Calculated properties

FeCo$_3$Ni$_3$ (I4mm)
functional: SevenNet-0 (machine-learned potential)
average volume per atom: 10.9 Å3/atom

Mo$_6$PtGa (Pm$\bar{3}$)
functional: DFT (PBEsol)
average volume per atom: 15.1 Å3/atom

Na2Li2V4Se5S3 (Cm)
functional: HSE06 hybrid DFT
average volume per atom: 16.6 Å3/atom

Be3Mn4Si3O12S (P-43n)
functional: HISS
remark: not the ground state
average volume per atom: 12.3 Å3/atom
lab value: volume 12.14 Å³/atom (diffraction)

BaAg2GeSe2S2 (Fmm2)
functional: r2SCAN meta-GGA
average volume per atom: 25.3 Å3/atom

TiTa$_2$NbMo$_4$ (R$\bar{3}$m)
functional: DFT (PBEsol)
average volume per atom: 16.1 Å3/atom

Ba5Sr4 (I4/mmm)
functional: PET-MAD-S 1.6 (machine-learned potential)
average volume per atom: 59.4 Å3/atom

Zr$_5$MoRh$_4$ (P4/mmm)
functional: DFT (PBEsol)
average volume per atom: 17.4 Å3/atom

CdInSbSe (R3m)
functional: HSE06 hybrid DFT
average volume per atom: 32.2 Å3/atom

TiAu$_4$Zn$_3$ (Cmmm)
functional: r2SCAN meta-GGA
average volume per atom: 16.0 Å3/atom

W$_2$O$_3$I$_4$ (C2/m)
functional: SCAN+rVV10
average volume per atom: 25.7 Å3/atom

Mg$_2$CdHgSe$_4$ (Cm)
functional: HSE06 hybrid DFT
average volume per atom: 27.7 Å3/atom